Compound, Symmetry, Case, Functional, Remark, Theoretical band gap [eV], expt.
BaCaBiBr, R3̄m, -, DSH, -, 2.82, -
sphalerite-type cadmium telluride, -, -, HSE06, -, 1.53, band gap = 1.45 eV (cubic)
Sr₂HfS₄, Pbam, +1% uniaxial strain along [010], GW (G₀W₀@HSE06), -, 2.98, -
Ca₃Al₂Te₆, R3, -1% biaxial strain in the (0001) plane, HSE06, -, 1.62, -
Zr4C2SSe, P-6m2, -, r2SCAN+SOC, -, 0.00, -
CsRbSe, P4/nmm, -, sX-LDA, -, 2.40, -
Ba₂LaRuO₆, P1̄, at 4 GPa, vdW-DF-cx, not the ground state, 0.00, -
hcp magnesium, P6₃/mmc, -, HSE12s, -, 0.00, "band gap = 0 eV (a metal, no gap)"
K₂PtS₂, Immm, -, HISS, -, 2.97, -
Mn₃Pb, Fm3̄m, on the lattice of Mn3Ge, PBEsol, doubtful, 0.00, -
NbRh₂, P6₃/mmc, -, LDA, -, 0.00, -
CdHg₂Zn₃Te₆, Pmm2, -, HSE06, -, 1.17, -